Simulation summary

rutile-type ZnF$_{2}$
functional: HSE06
electronic permittivity: 2.30

hexagonal CdS
functional: r2SCAN
elastic constant C33: 92.7 GPa
elastic constant C44: 14.8 GPa
elastic constant C66: 16.2 GPa
experimental value: C33 93.8 GPa, C44 14.9 GPa, C66 16.3 GPa (300 K)

CsCl-type CsI (Pm-3m)
functional: r2SCAN-L
TO phonon at Γ: 58.0 cm⁻¹
experimental value: zone-centre TO phonon 63.7 cm⁻¹ (table mostly at 300 K)

O3-CoLiO2
functional: r2SCANh
isotropic shear modulus: 108 GPa
isotropic Young's modulus: 268 GPa
isotropic Poisson's ratio: 0.237
elastic constant C11: 423 GPa
elastic constant C12: 110 GPa
elastic constant C13: 67.2 GPa
experimental value: shear modulus 80 GPa (pulse-echo ultrasound), Young's modulus 191 GPa (nanoindentation), Poisson's ratio 0.24 (pulse-echo ultrasound)

Ca$_{3}$Al$_{2}$Si$_{3}$O$_{12}$ (Ia$\bar{3}$d, #230)
functional: AM05
lattice constant a: 11.863 Å
experimental value: a = 11.89 Å (grossular)

chalcopyrite ZnGeP$_{2}$, on the r2SCAN structure
functional: r2SCAN0
calculated band gap: 2.66 eV
experimental value: band gap 2.2 eV (chalcopyrite, 298 K)

LuCoC$_{2}$ (Amm2, #38)
functional: r2SCAN
magnetic moment: 0.00 μB/atom

wurtzite CuH
functional: rev-vdW-DF2
formation energy: 0.14 eV/atom
experimental value: formation enthalpy 5.1 kcal/mol (298 K)

HgF (I4/mmm)
functional: r2SCAN
volume: 18.5 Å³/atom
experimental value: volume 18.25 Å³/atom (diffraction)

SmBiW$_{2}$O$_{9}$ (Pnma, #62)
functional: PBE0
formation energy: -2.33 eV/atom

GdAlO$_{3}$ perovskite (Pnma, #62)
functional: PBEsol
lattice constant a: 5.310 Å
lattice constant b: 7.426 Å
lattice constant c: 5.228 Å
experimental value: a = 5.29, b = 7.44, c = 5.25 Å (powder XRD, on the paper's own axes)

demicheleite-(Br) (BiSBr)
functional: PBE0
formation energy: -0.59 eV/atom
experimental value: formation enthalpy -168.2 kJ/mol, or -0.5811 eV/atom (powder, 298 K, decomposition pressure measurements)

C14 TaFe$_{2}$
functional: vdW-DF-cx
volume: 12.4 Å³/atom

BiMg2VO6 (Pnma)
functional: r2SCAN, corrected for spin-orbit coupling
formation energy: -2.44 eV/atom

Hg3AsS4Cl (P63mc)
functional: PBE
volume: 27.4 Å³/atom

MgO (Fm-3m)
functional: PBE+D3
TO phonon at Γ: 395 cm⁻¹
experimental value: zone-centre TO phonon 401 cm⁻¹ (295 K, from oscillator fit to reflectance, infrared reflectance)